First-principles data

r2SCAN run on NiPd6In (space group No. 225) finished: volume = 15 Å³/atom
r2SCAN run on LaTaCuSi (space group No. 51) finished: volume = 20 Å³/atom
r2SCAN run on PdPt3Cu6 (space group No. 11) finished: volume = 13 Å³/atom
r²SCAN+U run on TiV2O4 (space group No. 62) finished: volume = 11 Å³/atom
r²SCAN+rVV10 run on Hg2ZnO3 (space group No. 9) finished: volume = 15 Å³/atom
r2SCAN run on Fe5GeO8 (space group No. 216) finished: volume = 10 Å³/atom
r2SCAN run on BaAu2NbS4 (space group No. 139) finished: volume = 28 Å³/atom
r²SCAN+U run on LiFeP2O7 (space group No. 2) finished: volume = 9 Å³/atom; vs observed: LiFeP2O7 (P21): volume = 11.51 Å³/atom (diffraction)